DFT results

At the DFT (PBEsol) level, PbZnSe₂ [R3̄m, rhombohedral] (ε_biax = -1.2% in the (0001) plane) (remark: without LO-TO splitting) shows a highest zone-center phonon of 165 cm-1.

At the DFT (PBEsol) level, wurtzite Si₀.₅Ge₀.₅ (remark: without LO-TO splitting) shows a highest zone-center phonon of 407 cm-1. When Si0.5Ge0.5 (diamond-type random alloy, Fd-3m) is measured, the highest zone-centre phonon is 490 cm⁻¹ (film, 300 K, Raman scattering).

According to SevenNet-0 (machine-learned potential), AuCu3-type ThSn₃ (remark: without LO-TO splitting) has a highest zone-center phonon of 75 cm-1.

At the DFT-LDA level, MnAu [Pm3̄m, cubic] (remark: not the ground state; without LO-TO splitting) shows a highest zone-center phonon of 189 cm-1.

At the GFN1-xTB (tight binding) level, Ge5Si3 [P3m1] (remark: without LO-TO splitting) shows a highest zone-center phonon of 332 cm-1.

At the PBE+D3(BJ) level, 3R-molybdenum(IV) sulfide (sheared by +2.25% between the [0001] and [112̄0] axes) (remark: without LO-TO splitting) shows a highest zone-center phonon of 463 cm-1. In experiments on unstrained MoS2 (P63/mmc), the highest zone-centre phonon is 470 cm⁻¹ (300 K, infrared reflectivity).

According to PBE+D3, Zn3CdF8 [Pm-3m] (remark: without LO-TO splitting) has a highest zone-center phonon of 461 cm-1.

According to PET-MAD-S 1.6+D3(BJ) (machine-learned potential), platinum(IV) sulfide (PtS₂) [P3̄m1, trigonal] (ε = +1.6% along [11̄00], all other strain components zero) (remark: doubtful: it relaxed to a cell whose proportions differ from the given one's by over 8%; without LO-TO splitting) has a highest zone-center phonon of 346 cm-1. Experimentally, PtS2 (P-3m1) has a highest zone-centre phonon of 343 cm⁻¹ (film, Raman).

At the CHGNet 0.3.0 (machine-learned potential) level, ordered Sn₀.₁₂₅Si₀.₃₇₅Ge₀.₅ [Amm2, orthorhombic] (remark: without LO-TO splitting) shows a highest zone-center phonon of 271 cm-1.

According to PET-MAD-S 1.6+D3(BJ) (machine-learned potential), ordered InTe₀.₅Se₀.₅ [R3m, rhombohedral] (remark: without LO-TO splitting) has a highest zone-center phonon of 218 cm-1.

According to MACE-MPA-0 (machine-learned potential), TiHf2NbSi8 [Pmm2] (remark: without LO-TO splitting) has a highest zone-center phonon of 440 cm-1.

At the optB86b-vdW level, a nanosheet of molybdenum(IV) selenide (MoSe₂) (remark: without LO-TO splitting) shows a highest zone-center phonon of 347 cm-1.